Simulation summary

Measurements on Ca2Fe2O5 (Pnma) find a formation enthalpy of -511.3 kcal/mol (298 K). r2SCAN+U gives Ca2Fe2O5 (space group Ima2) a formation enthalpy of -2.45 eV/atom.

DFT (r2SCAN) gives ReO(PO4) (space group C2/c) a modulus of rigidity of 66 GPa and a Young's modulus of 159 GPa.

PBEsol+U+V gives perovskite YTiO3 (space group Pnma) (element: Ti) an average U value from linear response theory of 5.55 eV, a metal–ligand Hubbard ⟨V⟩ (LR) of 1.08 eV and a d-projected weight at the valence-band maximum (VBM) within PBEsol+U+V of 69 %.

DFT (r2SCAN) gives InNbF6 (space group R-3) a ρ of 3.53 g/cc and a cohesive energy of 4.77 eV/atom.

DFT (r2SCAN) gives beryllium sulphate (BeSO4) (space group Cc) a net magnetization of 0.00 μ_B/atom.

DFT (r2SCAN) gives CaIr4B4 (space group P42/n) a ρ of 12.37 g/cc, an E_hull (compound itself excluded from the hull) of -4 meV atom⁻¹, a cohesive energy of 6.70 eV/atom and a density of states at the Fermi energy of 0.50 per eV per atom.

PBE+U gives potassium monoferrite (KFeO2) (space group P2_12_12_1) a net magnetization of 0.00 μ_B/atom.

hybrid DFT (HSE06) predicts that wurtzite-derived Zn2PN3 has a volume per atom of 10.5 Å3/atom.

DD-RSH-CAM with spin-orbit coupling gives Hg4CdS5 (space group C2) a theoretical E_g^dir − E_g (DD-RSH-CAM) of 0.00 eV.

spin-polarised G0W0@r2SCAN predicts that Ni2ScSbO6 (space group R3) has a G0W0 quasiparticle energy of the lowest unoccupied d level measured from E_C (r2SCAN start) of 0.56 eV.

r2SCAN+rVV10 gives Cs2Nb3Cl9 (space group C2/m) a ρ of 3.69 g/cc, an E_hull (compound itself excluded from the hull) of -13 meV atom⁻¹ and a cohesive energy of 4.26 eV/atom.

hybrid DFT (HSE06) predicts that KNbO3 (space group Ima2) has a theoretical bandgap of 4.74 eV.

DFT (r2SCAN) gives Mn2NiCu2 (space group C2/m) a volume per atom of 12.2 Å3/atom.

As measured, SrCO3 (Pnma) has a formation enthalpy of -290.9 kcal/mol, or -2.523 eV/atom (298 K). hybrid DFT (HSE06) gives post-aragonite strontium carbonate a formation enthalpy of -2.25 eV/atom.

DFT-PBE gives Zr2CrCd3 (space group Pc) a ρ of 7.35 g/cc, an E_hull (compound itself excluded from the hull) of 250 meV atom⁻¹, a cohesive energy of 2.98 eV/atom and a density of states at the Fermi energy of 0.65 per eV per atom.

When K3VO4 (I-42m) is measured, the volume is 17.82 Å³/atom (diffraction). DFT (r2SCAN) predicts that tripotassium vanadate (K3VO4) (space group Pmn2_1) has a volume per atom of 18.1 Å3/atom.

derived from G0W0 with the Bethe-Salpeter equation (from r2SCAN) gives LaNb3O6 (space group Cm) a theoretical absolute difference between the optical band gap and 2.1 eV of 0.19 eV.

In the lab, MnO2 (phase not stated) shows a cohesive energy of 4.4881 eV per atom (298.15 K, atomisation enthalpy at 298 K). In the lab, MnO2 (β, P42/mnm) shows a density of 5.03 g/cm³. DFT (r2SCAN) gives manganese(IV) oxide (MnO2) (space group Fd-3m) a ρ of 4.49 g/cc, an E_hull (compound itself excluded from the hull) of 84 meV atom⁻¹ and a cohesive energy of 4.89 eV/atom.

r2SCAN+rVV10 predicts that CaSiO(OH)3Cl (space group P3) has a formation enthalpy of -2.03 eV/atom.

DFT (r2SCAN) gives La2PtSi3 (space group C2221) a net magnetization of 0.00 μ_B/atom.

r2SCAN+rVV10 predicts that Na3Cu8Se8 (space group P-3m1) has a volume per atom of 19.7 Å3/atom.

As measured, HfCo (Pm-3m) has a formation enthalpy of -95 kJ/mol (experimental value quoted from Guo and Kleppa). r2SCAN+rVV10 gives B2 HfCo (space group Pm-3m) a formation enthalpy of -0.42 eV/atom.

In the lab, TaN (hexagonal) shows a density of 14.34 g/cm³ (X-ray). In the lab, TaN (hexagonal, P-62m) shows a cohesive energy of 7.8 eV per atom (atomization enthalpy at 298 K, thermochemical cycle). DFT (r2SCAN) gives tantalum mononitride (TaN) (space group I4_1md) (non-spin-polarized) a ρ of 15.02 g/cc and a cohesive energy of 7.67 eV/atom.

DFT (r2SCAN) gives CoPt2 (space group Immm) a maximum local magnetic moment of 2.21 Bohr magnetons, a net magnetization of 0.76 T, an absolute spin polarisation at the Fermi level of 29 % and a magnetic energy difference ΔE = E_other − E_FM (lowest-energy other order) of 64 meV per magnetic atom.

r2SCAN+rVV10 gives Na2PdSb2 (space group Cmcm) a formation enthalpy of -0.45 eV/atom.

r2SCAN+rVV10 gives BaScF5 (space group P4/nmm) a ρ of 4.73 g/cc and a cohesive energy of 5.80 eV/atom.

DD-r2SCANH predicts that K2MgCl4 (space group I4/mmm) has a theoretical bandgap of 8.63 eV.

DFT (r2SCAN) predicts that Zn2TaN3 (space group Cmc2_1) has a net magnetization of 0.00 μ_B/atom.

r2SCAN+U predicts that tetragonal strontium nickel molybdate has a spin-spiral energy gain over the lowest collinear state of 0.0 meV per magnetic atom, a twist rate of the spin spiral of 0 ° per nm, a canting angle from collinear alignment of the spin spiral's closest spins that rotate relative to each other of 0.00 ° and a proportion of the spin-twist energy penalty cancelled by competing interactions of 0.0 %.

DFT-PBE predicts that Ti3Nb4Sn (space group Im-3m) has a formation enthalpy of 0.02 eV/atom.

r2SCAN+rVV10 predicts that SBr2 (space group I-42d) has a theoretical bandgap of 1.82 eV.

DFT (r2SCAN) predicts that Heusler Ru2MnGe has a volume per atom of 13.3 Å3/atom.